First-principles data

formula  space group  system  method  remark  result  measured
hexagonal barium aluminum oxide (BaAl2O4)  P6322  Pb substitutional on Al (Pb_Al), 25% Pb  DD-r²SCANH  -  computed ε(lowest unoccupied) − ε(highest occupied) 2.722 eV; net μ_spin per cell 1 Bohr magnetons; largest atomic spin magnetic moment 0.228 Bohr magnetons  -
trigonal Ta6CoSn2  P31m  -  SG4  -  near-Fermi-level density of states (DOS, window half-width ≈ 0.4 eV) 0.654 states/eV per atom  -
triclinic RbP2H3O6  P-1  -  GGA-PBEsol  -  E_form -1.80 eV/atom  -
orthorhombic Sr2CdO3  Immm  -  r²SCAN  -  E_form -2.39 eV/atom  -
monoclinic pentavanadium octasulfide (V5S8)  C2/m  -  optB86b-vdW  -  near-Fermi-level density of states (DOS, window half-width ≈ 0.4 eV) 0.671 states/eV per atom; spin polarization ratio near the Fermi energy 18.27 %; largest atomic spin magnetic moment 1.430 Bohr magnetons  ordered moment = 1.5 μB (for V, neutron diffraction)
NbNi8  -  film with its surfaces parallel to the (100) planes, about 11 Å thick ({110} on the underlying cubic axes), with Cu for the outermost Ni  HSEsol  doubtful  electron work function 4.67 eV  -
cubic CaPb15Se16  Im-3m  -  r²SCAN  -  computed largest energy gap near the Fermi level 0.687 eV; computed ε(lowest unoccupied) − ε(highest occupied) 0.687 eV  -
tetragonal HfPdCu  I4mm  (100) surface, 8.4 Å film  HSEsol  doubtful: it includes the strain energy of another functional's geometry  E_surf 2.48 J/m²  -
tetragonal cadmium silicon diphosphide (CdSiP2)  I-42d  Zn substitutional on Cd (Zn_Cd), 25% Zn  HSE  -  computed largest energy gap near the Fermi level 2.010 eV; computed ε(lowest unoccupied) − ε(highest occupied) 2.010 eV  undoped CdSiP2 (chalcopyrite, I-42d): band gap = 2.1 eV (300 K)
monoclinic Hf5CrN6  P2/m  -  GGA-PBEsol  -  near-Fermi-level density of states (DOS, window half-width ≈ 0.4 eV) 0.347 states/eV per atom; spin polarization ratio near the Fermi energy -4.92 %; largest atomic spin magnetic moment 1.767 Bohr magnetons  -
cubic cobalt indate (CoIn2O4)  Fd-3m  neutral In vacancy (V_In), 28-atom cell  PBEsol0  -  computed largest energy gap near the Fermi level 1.242 eV; computed ε(lowest unoccupied) − ε(highest occupied) 0.890 eV; net μ_spin per cell 15 Bohr magnetons; largest atomic spin magnetic moment 2.995 Bohr magnetons  -
orthorhombic WMoGeSi3  Cmcm  (010) surface, 4.0 Å film  GAM  -  electron work function 4.46 eV  -
orthorhombic B2NP  Pmc21  -  PET-OMAD-S (machine-learned potential)  -  volume per atom 8.6 A^3/atom  -
YScAsSe  R3m  neutral Se vacancy, 52-atom cell  r²SCAN+SOC  -  near-Fermi-level density of states (DOS, window half-width ≈ 0.4 eV) 0.480 states/eV per atom  -
trigonal UV2O6  P-31m  neutral O vacancy (Vac_O), 27-atom cell, from the pure elements  r²SCAN  doubtful: it includes the strain energy of another functional's geometry  formation energy 4.15 eV  -
M-type gadolinium orthotantalate  C2/c  Re substitutional on Ta (Re_Ta), 1 in 4  r²SCAN  -  net μ_spin per cell 30 Bohr magnetons; largest atomic spin magnetic moment 6.945 Bohr magnetons  -